Within hybrid DFT (HSE06), RuIn2BiO8 (space group No. 65) (remark: doubtful: a missing or small moment may come from starting with too little spin, or none) is found to have a density of states within about 0.4 eV of the Fermi level of 0.005 states/eV per atom and a largest spin moment on one atom of 0.664 μB.

Within OFR2, CsCl-type NpAs (space group Pm-3m) is found to have a density of states within about 0.4 eV of the Fermi level of 1.813 states/eV per atom, a spin polarisation near the Fermi level of 89.69 % and a largest spin moment on one atom of 3.824 μB. Experiment gives NpAs (Fm-3m) an ordered moment of 2.5 μB (for Np).

Within WC, the point defect Fe_Co (site 5 of 5) in Ru2Rh3Co5 (space group No. 156) (20% Fe) is found to have a density of states within about 0.4 eV of the Fermi level of 1.242 states/eV per atom, a spin polarisation near the Fermi level of -8.43 %, a net spin moment of the cell of 9.292 μB and a largest spin moment on one atom of 2.312 μB.

Within hybrid DFT (HSE06), ordered Sr0.5Ca0.5N2 (space group No. 5) is found to have a density of states within about 0.4 eV of the Fermi level of 0.350 states/eV per atom, a shear modulus (Hill average) of 29.76 GPa, a Young's modulus (Hill average) of 76.71 GPa and a Poisson's ratio (Hill average) of 0.289.

Within SOGGA11, Zr5AgIn4 (space group No. 123) is found to have a density of states within about 0.4 eV of the Fermi level of 0.677 states/eV per atom.

Within SG4, YbCu2 (space group No. 194) is found to have a density of states within about 0.4 eV of the Fermi level of 0.479 states/eV per atom.

TiCu2 (space group No. 227) was studied in PBEsol+SOC, where its density of states within about 0.4 eV of the Fermi level equals 1.140 states/eV per atom, its largest spin moment on one atom equals 1.090 μB and its largest orbital moment on one atom, in size equals 0.012 μB.

The neutral point defect Al_Ti (site 5 of 6) in Ti6Cu5Al (space group No. 99) (48-atom cell) was studied in DFT (r2SCAN), where its density of states within about 0.4 eV of the Fermi level equals 0.526 states/eV per atom.